PbMgSSe (P4/mmm) was studied in DFT-PBEsol, where its frequency of the lowest Γ-point optical mode (negative values denote imaginary frequencies) equals -127.2 1/cm.
Within PBEsol0, GaAlN2 (R3m) (ordered, space group R3m, 50% unlike pairs) (remark: doubtful: it includes the strain energy of another functional's geometry) is found to have an energy relative to the R3m ordering with 38% unlike pairs of -0.672 meV per atom.
KMgLaH6 (P3m1) (in the KMgYH6 lattice) was studied in hybrid DFT (HSE06), where its calculated minimum direct band gap equals 3.951 eV.
Within DFT (r2SCAN), tetragonal BaTiO3 (P4mm) ((100) biaxial strain, ε = -1%) is found to have a frequency of the lowest Γ-point optical mode (negative values denote imaginary frequencies) of -172.6 1/cm, a mean high-frequency relative permittivity of 5.532 and a mean long-wavelength refractive index of 2.352. Experimentally, unstrained BaTiO3 (P4mm) has a refractive index of 2.4 (average). Experimentally, unstrained BaTiO3 (tetragonal perovskite, P4mm) has an electronic permittivity of 5.3 (single crystal, ellipsometry).
Within DFT-PBEsol, HfZrO4 (Pc) ((001)-plane biaxial strain: -1.5%, cell clamped out of plane) is found to have an E(ε) − E(0) of 9.362 meV per atom and an average of the two in-plane principal stresses (tension taken as positive) of -8.986 GPa.
Within PET-OMat-S (machine-learned potential), TiSi (Cmmm) (remark: without LO-TO splitting) is found to have a maximum zone-center phonon frequency (no LO-TO splitting) of 369 1/cm.
MnFe2F9 (C2/m) was studied in DFT (r2SCAN), where its maximum local spin moment equals 4.320 μB.
Within r2SCAN+SOC, cubic perovskite PbHfO3 is found to have an arithmetic mean of the Voigt and Reuss shear moduli of 95.76 GPa, a modulus of elasticity (Hill average) of 245.0 GPa, a C11 of 360.6 GPa, a C12 of 97.04 GPa and a C44 of 77.18 GPa.
RuWO5 (Amm2) ((010)-plane biaxial strain: +2.25%, cell clamped out of plane) was studied in DFT-PBEsol, where its density of states within about 0.2 eV of the Fermi energy equals 0.291 states/eV per atom, its E(ε) − E(0) equals 21.30 meV per atom and its average of the two in-plane principal stresses (tension taken as positive) equals 11.68 GPa.
B2 RhFe (Pm-3m) was studied in DFT-PBEsol, where its C12 equals 191.5 GPa, its C44 equals 125.4 GPa, its maximum local spin moment equals 3.126 μB, its polycrystalline Poisson's ratio ν (Hill average) equals 0.328, its vL (polycrystal) equals 5.818 km s⁻¹ and its transverse wave speed cT in a polycrystalline solid equals 2.943 km s⁻¹. When it is measured, the ordered moment is 3.3 μB (for Fe, neutron diffraction).
Mg2Co3Ni3C2 (P-4m2) (+3% biaxial strain in the (001) plane) was studied in DFT (LDA), where its εzz (z normal to the (001) plane) equals -1.588 %.
Within MACE-MPA-0 (machine-learned potential), WPdGe (P-62m) is found to have an incompressibility of 255 GPa.
Pb3Si7 (R3m) was studied in PET-MAD-S 1.6 (machine-learned potential), where its incompressibility equals 62 GPa.
Within DFT-PBEsol, fcc Ta is found to have a density of states within about 0.2 eV of the Fermi energy of 1.196 states/eV per atom, a ⟨vF⟩ of 5.744 10⁵ m/s and a ΔE vs. BCC of 263.3 meV per atom.
Within DFT (r2SCAN), CsBa2AsBr2 (P-6m2) is found to have a volume of 41.4 Å³ per atom.
Within DFT-PBE, Zn3HgTe4 (R3m) (remark: doubtful: the gap is so narrow that the bands may be inverted) is found to have an orientationally averaged effective hole mass (harmonic average) of 0.085 m_e.
Pb3WS6 (Fm-3m) was studied in DFT-PBE (remark: doubtful), where its density of states within about 0.2 eV of the Fermi energy equals 0.267 states/eV per atom.
PbBiInTe4 (I-4m2) was studied in DFT (r2SCAN), where its density ρ equals 6.952 g/cm3, its average nearest-neighbour interatomic distance equals 3.014 angstrom, its unit-cell edge length a equals 6.325 angstrom, its c lattice constant equals 12.44 angstrom and its ⟨dNN⟩ (In site, 6-fold coordination) equals 3.079 angstrom.
Within optB88-vdW, wurtzite AlSb ((0001) biaxial strain, ε = +2.25%) is found to have an orientationally averaged effective hole mass (harmonic average) of 0.168 m_e, an E(ε) − E(0) of 10.49 meV per atom and an average of the two in-plane principal stresses (tension taken as positive) of 2.385 GPa. When unstrained AlSb (zincblende, F-43m) is measured, the hole mass is 0.4 m_e (300 K).
Within DFT-PBE, CuAu-I ordered InGaAs2 (P-4m2) (remark: doubtful) is found to have a C13 of 39.54 GPa, a C33 of 83.58 GPa and a C44 of 39.22 GPa.
PbVO3 (Pm-3m) (in the PbSbO3 lattice) was studied in WC, where its total magnetic moment per atom equals 0.20 Bohr magnetons per atom.
Within SevenNet-l3i5 (machine-learned potential), Ti3Ni5 (Im-3m) is found to have a ΔEf of -0.35 eV per atom.
Within DFT-PBEsol, In2NSb (R3m) (+1.5% strain applied along the [11-20] axis) is found to have a volume of 23.6 Å³ per atom.
Within WC, AlN (F-43m) (at 3 GPa) (remark: doubtful) is found to have an orientationally averaged effective hole mass (harmonic average) of 0.664 m_e.
Within DFT-PBE, CuNbO3 (R-3c) (-1% uniaxial strain along [11-20]) is found to have a unit-cell edge length a of 5.223 angstrom, a c lattice constant of 14.42 angstrom, a density ρ of 6.030 g/cm3, an average nearest-neighbour interatomic distance of 1.995 angstrom, a minimum first-shell distance around O of 1.988 angstrom and a longest O–neighbour distance in the first coordination sphere of 2.020 angstrom.
Within DFT-PBE, cubic perovskite CsCdF3 (Pm-3m) (remark: without LO-TO splitting) is found to have a maximum zone-center phonon frequency (no LO-TO splitting) of 334 1/cm.
Within DFT-PBEsol, rock-salt BaTe is found to have a mean high-frequency relative permittivity of 6.311, a mean long-wavelength refractive index of 2.512 and a birefringence Δn (ne − no) of 0.000. Experimentally, it has an electronic permittivity of 5.66 (rock-salt) and a refractive index of 2.44 (at 589 nm).
Within DFT-PBE, Sc2CoGe2 (C2/m) is found to have a total magnetic moment per atom of 0.00 Bohr magnetons per atom.
Within DFT (r2SCAN), Hf3ZrO8 (P-42m) is found to have a unit-cell edge length a of 5.067 angstrom, a c lattice constant of 5.209 angstrom, a density ρ of 9.370 g/cm3 and an average nearest-neighbour interatomic distance of 2.059 angstrom.
Co4B3 (C2/c) (external pressure of 7.5 GPa) was studied in DFT (r2SCAN), where its calculated band gap equals 0.00 eV.
Ge2SiC (Pmm2) (external pressure of 12 GPa) was studied in GFN1-xTB (tight binding), where its calculated band gap equals 0.00 eV.
CuAu-ordered InGaSb2 ((001) biaxial strain, ε = +2%) was studied in PET-OMAD-S+D3(BJ) (machine-learned potential), where its volume equals 30.8 Å³ per atom.